First-principles data

Cu$_{2}$SnP$_{2}$ (space group P-3m1), (10-11) surface, 8.8-Å-thick slab by PBEsol → E$_{vac}$ − E$_{F}$ 4.52 eV
Ti$_{2}$RuNi$_{2}$Al$_{5}$ (space group P4/mmm), (101) surface, 8.6-Å-thick slab by HSE06 → E$_{vac}$ − E$_{F}$ 3.89 eV
Ir$_{2}$CoAl (space group P3m1), (11-20) surface, 6.8-Å-thick slab by HSE06 (remark: doubtful) → E$_{vac}$ − E$_{F}$ 4.33 eV
Au$_{6}$CuSn$_{12}$ (space group R-3), (11-20) surface, 12.1-Å-thick slab by r2SCAN+rVV10 → E$_{vac}$ − E$_{F}$ 4.25 eV
Pd$_{6}$Sn$_{2}$Si (space group P-62m), (10-10) surface, 18.0-Å-thick slab by vdW-DF-cx → E$_{vac}$ − E$_{F}$ 4.47 eV
Sr$_{2}$Ag (space group Pnma), (001) surface, 11.1-Å-thick slab by LDA → E$_{vac}$ − E$_{F}$ 2.72 eV
Pd3Sn4 (space group R-3m), (10-11) surface, 3.7 Å film by r2SCAN → E$_{vac}$ − E$_{F}$ 4.33 eV
Sc5AuAl4 (space group P4/mmm), (101) surface, 9.9 Å film by LDA → E$_{vac}$ − E$_{F}$ 3.79 eV
1T'-tungsten telluride (space group P2$_{1}$/m), free-standing 2D crystal, 2 monolayers by r2SCAN+rVV10 → E$_{vac}$ − E$_{F}$ 4.67 eV [expt.: WTe2 (Pmn21): work function 4.9 eV ((001) face, laser ARPES)]
UBN (space group Cmcm), (100) surface, 7.1-Å-thick slab by PBEsol → E$_{vac}$ − E$_{F}$ 3.35 eV
CoPtCuAl$_{5}$ (space group P4mm), (110) surface, 10.0-Å-thick slab by r2SCAN+rVV10 → E$_{vac}$ − E$_{F}$ 4.76 eV
AgTeSe$_{4}$ (space group P2/c), (110) surface, 11.9-Å-thick slab by HSE06 → E$_{vac}$ − E$_{F}$ 5.15 eV
YRhGa (space group Pnma), (010) surface, 6.4-Å-thick slab by SG4 → E$_{vac}$ − E$_{F}$ 3.49 eV
Ti$_{4}$NiZn (space group P4/mmm), (101) surface, 11.4-Å-thick slab by HSE06 → E$_{vac}$ − E$_{F}$ 3.14 eV
Zr$_{6}$N$_{2}$O (space group Pnnm), (001) surface, 14.6-Å-thick slab by HISS → E$_{vac}$ − E$_{F}$ 2.88 eV
kotulskite (palladium monotelluride) (space group P6$_{3}$/mmc), (10-10) surface, 3.6-Å-thick slab by rev-vdW-DF2 → E$_{vac}$ − E$_{F}$ 4.88 eV